Simulation summary

| formula | space group | case | method | remark | result | experiment |
|---|---|---|---|---|---|---|
| tetragonal Er1 Lu1 O8 V2 | I-4, No. 82 | - | PBEsol+SOC | - | magnetic moment per atom 0.24 μ_B/atom | - |
| rhombohedral Mg3 S8 Si2 Zn1 | R-3m, No. 166 | - | PBEsol | - | computed electronic band gap 0.79 eV | - |
| PbSe2 | I4/mcm | - | SOGGA | - | wavenumber of the lowest-lying optical phonon at the Brillouin zone centre (negative if imaginary) -51.87 cm⁻¹ | - |
| CrMo2Os6Si3 | Immm | on the lattice of CrMo2Fe6Si3 | HSE06 | - | magnetic moment per atom 0.11 μ_B/atom | - |
| NbVAu2Al2 | C2/m | - | HSE06 | - | electronic DOS in a window of about ±0.4 eV centered on the Fermi energy 0.379 states/eV per atom; electron spin polarization in an energy window around EF -5.82 %; largest atomic spin magnetic moment 2.494 Bohr magnetons | - |
| monoclinic Pb1 Pd5 | C2/m, No. 12 | - | optB86b-vdW | doubtful: it includes the strain energy of another functional's geometry | E_f -0.18 eV/atom | - |
| orthorhombic Ca1 La1 Pd1 Zn2 | Imm2, No. 44 | (100) in-plane biaxial strain of +2.4% | AM05 | - | electronic DOS in a window of about ±0.2 eV centered on the Fermi energy 0.727 states/eV per atom | - |
| hexagonal As1 B1 Ca3 O3 | P63/mmc, No. 194 | - | r²SCAN+D4 | without LO-TO splitting | maximum zone-center phonon frequency (no LO-TO splitting) 1304 cm⁻¹ | - |
| tetragonal Cd1 Na2 S4 Sn1 | I-4, No. 82 | +2.25% [110]/[001] shear strain | PBEsol | - | strain energy 0.632 meV/atom; stress in shear 0.342 GPa | - |
| L10 AuCu | - | - | EAM (force field) | - | mean atomic volume 14.4 Å³ per atom | volume = 14.39 Å³/atom (diffraction) |
| orthorhombic Fe1 Re2 Sn3 | Cmmm, No. 65 | - | optB86b-vdW+SOC | - | computed electronic band gap 0.00 eV | - |
| hexagonal Ni6 Si4 Zr1 | P-6m2, No. 187 | - | MACE-MPA-0 (machine-learned potential) | - | elastic tensor component C44 100.4 GPa; VRH Poisson's ratio 0.302; longitudinal sound velocity vl (polycrystalline) 6.410 km s⁻¹; polycrystalline shear wave velocity 3.412 km s⁻¹; Debye temperature (elastic) 491.0 K | - |